Computed values

Compound; Symmetry; Case; Method; Remark; Result; observed
zincblende AlAs; -; -; GW (G0W0@LDA); -; calculated smallest direct gap 2.302 eV; smallest direct gap = 3.0 eV (approximate)
Cu3Sn; P-6m2; -; GGA-PBEsol; -; volume 15 Å³ per atom; Cu3Sn (Cmcm): volume = 14.29 Å³/atom (293 K, diffraction)
Ga2SbCl; #187; -; LDA; -; density of states within about 0.2 eV of the Fermi level 0.242 states/eV per atom; -
rock-salt ScP; Fm-3m; -; PET-OMAD-S (machine-learned potential); -; bulk modulus 99 GPa; -
Ta2CSi; R-3m; -; GGA-PBE; -; formation energy -0.4 eV per atom; -
Fe2AsBr; #187; at p = 10 GPa; GGA-PBEsol; -; volume 14 Å³ per atom; -
W3Ag; #65; -; CHGNet 0.3.0 (machine-learned potential); -; volume 17 Å³ per atom; -
TiMo3CN3; #156; biaxial ε∥ = -2.25%, (11-20) plane; GGA-PBE; -; "density of states within about 0.4 eV of the Fermi level 0.441 states/eV per atom; energy relative to the unstrained cell 23.16 meV/atom; mean in-plane stress, positive in tension -16.38 GPa"; -
BaCaOSe; #123; at p = 3 GPa; LDA; -; electron effective mass 0.37 electron masses; -
Hf3SnO8; #38; -; SevenNet-0 (machine-learned potential); -; formation energy -3.0 eV per atom; -
hexagonal BN; -; biaxial ε∥ = -1.2%, (0001) plane; rVV10; -; "energy relative to the unstrained cell 8.981 meV/atom; mean in-plane stress, positive in tension -13.36 GPa"; -
BaZrPb2Se7; #74; at p = 3 GPa; GGA-PBEsol; -; "longest distance from Se to its first shell of neighbours 3.143 Å; change in volume -6.429 %"; -
HfV2WN2; #99; -; PET-OMat-S (machine-learned potential); -; "shear modulus (Hill average) 119.6 GPa; Young's modulus (Hill average) 309.4 GPa; elastic constant C11 388.8 GPa; elastic constant C12 205.1 GPa; elastic constant C13 159.3 GPa; elastic constant C33 420.1 GPa"; -
ordered Sn0.5Ge0.5O; #129; biaxially strained by +1.6% in the (001) plane, cell otherwise fixed; LDA (VWN); doubtful; hole mass (harmonic mean over directions) 0.941 m_e; -
ordered MgS0.75Te0.25; #6; -; PW91; -; electron effective mass 0.23 electron masses; -
YHfC4; Pmmm; +0.5% biaxial strain in the (001) plane; PET-OMat-S (machine-learned potential); -; "energy relative to the unstrained cell 0.894 meV/atom; mean in-plane stress, positive in tension 2.717 GPa"; -